Computed values

hexagonal AuRhS2 (P6_3/mmc) was studied in N12, where its atomic volume equals 18.5 A^3/atom.

Within DFT (r2SCAN), hexagonal ScPo (P6_3/mmc) is found to have a unit-cell parameter a of 4.086 Å, a lattice parameter c of 7.771 Å, a density of 7.505 g/cc and a nearest-neighbor distance averaged over all atoms of 3.056 Å. In experiments on it, a = 4.206, c = 6.92 Å (diffraction).

orthorhombic Sc6CrIr5 (Immm) was studied in DFT (LDA), where its calculated band gap equals 0.00 eV.

Within r2SCAN+D3(BJ)-ATM, orthorhombic Ta3W3Ti2 (Immm) (at 12 GPa) is found to have an electronic density of states near the Fermi level (within about 0.2 eV) of 0.966 states/eV per atom.

tetragonal Hf2MnPt9 (I4/mmm) was studied in DFT (r2SCAN) (remark: not the ground state), where its E_f equals -0.95 eV per atom.

tetragonal NbCo2Pt (P4/mmm) (on the lattice of VCo2Pt) was studied in SevenNet-0 (machine-learned potential), where its VRH shear modulus G equals 82.92 GPa, its Young's modulus E in the Hill approximation equals 233.2 GPa, its C11 equals 525.3 GPa, its C12 equals 407.3 GPa, its C13 equals 348.9 GPa and its C33 equals 491.2 GPa.

Within DFT (PBEsol), Sr2CaRuO6 (I4/m) (-2.4% biaxial strain in the (001) plane) is found to have an atomic volume of 13.0 A^3/atom.

InGaS3 (Cmc21) (-0.5% uniaxial strain along [001]) was studied in r2SCAN+D3(BJ), where its reciprocal of the direction-averaged inverse hole effective mass equals 0.807 m₀, its strain energy equals 0.225 meV atom⁻¹ and its uniaxial tensile stress (negative in compression) equals -0.595 GPa.

monoclinic TiPt2Al5 (P2/m) was studied in DFT (LDA), where its electronic density of states near the Fermi level (within about 0.2 eV) equals 0.557 states/eV per atom.

Within hybrid DFT (HSE06), K2NiF4-type Ca2SiO4 (I4/mmm) (at 8 GPa) is found to have a volume change of -4.068 %.

Within r2SCAN+D3(BJ), rhombohedral TiSn2Se6 (R-3) is found to have a density of 5.581 g/cc, a nearest-neighbor distance averaged over all atoms of 2.621 Å, a unit-cell parameter a of 6.534 Å, a lattice parameter c of 18.32 Å and a ⟨d⟩ from the Se site to its 3 NNs of 2.667 Å.

tetragonal LaPt2Al2 (P4/nmm) was studied in SevenNet-0 (machine-learned potential), where its atomic volume equals 19.7 A^3/atom.

Within SCAN, rhombohedral ReB3 (R-3m) (remark: doubtful: it includes the strain energy of another functional's geometry) is found to have an E_f of -0.05 eV per atom.

Within DFT (r2SCAN), rhombohedral ordered Ba3Mo0.5W0.5O6 (R-3) (-1% biaxial strain in the (10-10) plane) is found to have a calculated band gap of 2.92 eV.

Within PBEsol+D3(BJ), tetragonal Sr4PBiS (I4mm) (at 2 GPa) is found to have a calculated lowest direct band-gap energy E_dir of 0.533 eV.

cubic WCu7 (Fm-3m) was studied in MACE-MPA-0 (machine-learned potential), where its E_f equals 0.29 eV per atom.

CO2 phase III (at 4 GPa) was studied in HSE06+D3, where its calculated lowest direct band-gap energy E_dir equals 9.417 eV.

Within PET-OMAD-S (machine-learned potential), monoclinic Sr2Pd2Ag (C2/c) is found to have a lowest optical-branch frequency at the BZ center (negative for an imaginary mode) of 66.04 cm^-1.

LiAuH2S2 (Pm) was studied in DFT (PBEsol), where its CBM effective mass equals 0.24 m₀.

monoclinic GaNbO4 (C2/m) (+3% biaxial strain in the (001) plane) was studied in DFT (PBEsol), where its atomic volume equals 13.0 A^3/atom. When unstrained GaNbO4 (C2) is measured, the volume is 12.59 Å³/atom (diffraction).

Within DFT (LDA), monoclinic Cd3Mg3S2Te4 (Pm) is found to have a reciprocal of the direction-averaged inverse hole effective mass of 0.315 m₀.

rhombohedral ZrNb3O6 (R-3) was studied in DFT (r2SCAN), where its E_f equals -2.93 eV per atom.

Within DFT (LDA), tetragonal HfIr (P4/mmm) is found to have a K_0 of 238 GPa.

orthorhombic ordered Ba0.25Sr0.75ZrO3 (Amm2) was studied in LAK (remark: doubtful), where its reciprocal of the direction-averaged inverse hole effective mass equals 2.036 m₀.